## ZrTi2WC4 (space group C2/m)
HISS results
calculated E<sub>gap</sub>: 0.00 eV

## Ba6Pd2Zn (space group P-31m)
HISS results
calculated E<sub>gap</sub>: 0.00 eV

## La5YC3Se3 (space group Cm)
HSE06 hybrid DFT results
calculated E<sub>gap</sub>: 0.70 eV

## CaMg<sub>3</sub>Mo<sub>4</sub>O<sub>16</sub> (space group No. 5)
DD-RSH-CAM results
calculated E<sub>gap</sub>: 5.06 eV

## (10-10)-oriented InGa<sub>3</sub>Al<sub>2</sub>N<sub>6</sub> surface (space group No. 157), 4.8 Å film
DFT (PBEsol) results
calculated E<sub>gap</sub>: 1.38 eV

## SrMgCu2Ga2 (space group P-3m1), (11-20) surface, 6.4 Å film
r2SCAN meta-GGA results
calculated E<sub>gap</sub>: 0.00 eV

## (100)-oriented ScPtAg surface (space group No. 129), 8.7 Å film
HSE06 hybrid DFT results
calculated E<sub>gap</sub>: 0.00 eV

## (100)-oriented Hg<sub>5</sub>Se<sub>3</sub>Te<sub>2</sub> surface (space group No. 44), 8.9 Å film
HSE06 hybrid DFT results
remark: doubtful: the cells may differ in a second way, such as a distortion that only some of them made, so their differences needn't come from the stated change
calculated E<sub>gap</sub>: 1.32 eV

## GaTaO4 (space group Pbcn)
HSE06 hybrid DFT results
calculated E<sub>gap</sub>: 4.67 eV
measured: GaTaO4 (P2/c): band gap = 4.61 eV (powder, diffuse reflectance)

## SrRuGe3 (space group I4mm)
HSE06 hybrid DFT results
calculated E<sub>gap</sub>: 0.00 eV

## (11-20)-oriented InMnGaF<sub>6</sub> surface (space group No. 149), 8.1 Å film
HSE06 hybrid DFT results
calculated E<sub>gap</sub>: 4.68 eV

## YLuCu<sub>4</sub>O<sub>8</sub> (space group No. 82)
MGGAC results
calculated E<sub>gap</sub>: 0.00 eV

## Sn2PbCd2S5 (space group C2/m)
HSE06 hybrid DFT results
calculated E<sub>gap</sub>: 0.86 eV

## (10-10)-oriented YbCuBi surface (space group No. 186), 11.9 Å film
DFT (PBEsol) results
calculated E<sub>gap</sub>: 0.00 eV

## (10-10)-oriented hexagonal zirconium(II) oxide surface (space group No. 189), 7.6 Å film
HISS results
calculated E<sub>gap</sub>: 0.00 eV

## (010)-oriented orthorhombic beryllium silicon nitride surface, 5.7 Å film
HSE06 hybrid DFT results
calculated E<sub>gap</sub>: 5.43 eV